First-principles data

## hexagonal LuTeCl (P6₃mc)
PBE results
density: 5.29 g/cm3
energy relative to competing phases: 116 meV per atom
crystal binding energy relative to isolated atoms: 4.30 eV/atom

## orthorhombic tantalum iron silicide Ta₂FeSi₂ (Immm)
r²SCAN results
calculated band-gap energy: 0.00 eV

## monoclinic LiHB₂O₄ (P2₁)
r²SCAN results
total magnetic moment per atom: 0.00 μ_B/atom

## CaGe2O5 (P-1)
PBE results
total magnetic moment per atom: 0.00 μ_B/atom

## PtIn2I8 (C2/m)
r2SCAN+rVV10 results
formation energy per atom: -0.44 eV/atom

## rhombohedral BaAl₂As₂O₇ (R32)
r²SCAN results
shear modulus G: 26 GPa
elastic modulus: 68 GPa

## monoclinic Ba₂VO(AsO₄)₂ (P2₁)
r2SCAN+U results
density: 4.88 g/cm3
energy relative to competing phases: -8 meV per atom

## monoclinic thallium calcium tantalum oxide TlCa₂TaO₆ (P2₁/c), gap: HSE06, wavelength: 589, thickness: 500
r2SCAN+rVV10 with independent particles and HSE06's gap, at 589 nm results
refractive index at 589 nm (for photon energies below the direct gap): 2.16
optical birefringence at λ = 589 nm (provided ħω is below the direct bandgap): 0.038

## Mg3Sb2 (P-3m1)
r²SCAN results
average volume per atom: 26.1 A^3/atom
measured: volume = 26.18 Å³/atom (diffraction)

## orthorhombic K₄CuO₂I₂ (Ibam)
r2SCAN+rVV10 results
density: 3.25 g/cm3
energy relative to competing phases: 63 meV per atom
crystal binding energy relative to isolated atoms: 3.21 eV/atom

## rhombohedral Na₂SiB₃ (R3̄m)
r²SCAN results
density: 2.00 g/cm3
energy relative to competing phases: 41 meV per atom
crystal binding energy relative to isolated atoms: 4.32 eV/atom

## monoclinic Pd₂SeS₂Cl (C2/m)
r2SCAN+rVV10 results
formation energy per atom: -0.41 eV/atom

## cubic barium zirconate (Pm3̄m)
diffusion Monte Carlo on cohesion (with LDA's fixed nodes) results
diffusion Monte Carlo cohesive energy: 6.85 eV/atom

## monoclinic lead magnesium tungstate (C2/m)
r²SCAN results
density: 9.41 g/cm3
energy relative to competing phases: 7 meV per atom
crystal binding energy relative to isolated atoms: 5.33 eV/atom
measured: Pb2MgWO6 (C2221): density = 9190 kg/m³

## alpha′-NaV₂O₅
r2SCAN+U results
largest atomic magnetic moment: 0.39 μ_B
saturation magnetisation μ_0M_s: 0.00 T
ferromagnetic stabilization energy relative to the lowest competing magnetic order: -8 meV per magnetic atom

## BaAl2 (P6/mmm)
r²SCAN results
density: 3.34 g/cm3
crystal binding energy relative to isolated atoms: 3.34 eV/atom
DOS at EF: 0.605 per eV per atom